vdW-DF2 predicts that Ra2Rb2O3 in C2/m has a cell volume per atom of 29.1 Å3/atom. MS2 predicts that ScAgO2 in P63/mmc (at 4 GPa) has a cell volume per atom of 13.5 Å3/atom. DFT (PBEsol) gives Ru2VTiSi4 in P4/mmm a cell volume per atom of 12.9 Å3/atom. PET-OMAD-S (machine-learned potential) predicts that B3 aluminium phosphide (-1.5% isotropic strain within the (111) plane) has a cell volume per atom of 20.0 Å3/atom. DFT (LDA) gives IrTeCl in P3m1 a cell volume per atom of 22.1 Å3/atom. r²SCAN+D3(BJ) gives SnKSe2S in P-1 a cell volume per atom of 29.5 Å3/atom. PET-MAD-S 1.6+D3(BJ) (machine-learned potential) gives Cd2RbCsP2 in P4mm (+1.6% isotropic strain within the (001) plane) a cell volume per atom of 28.4 Å3/atom. HSE12s predicts that pyrite-type SiP2 in Pa-3 has a cell volume per atom of 15.3 Å3/atom. Measurements on it find a volume of 15.28 Å³/atom (diffraction).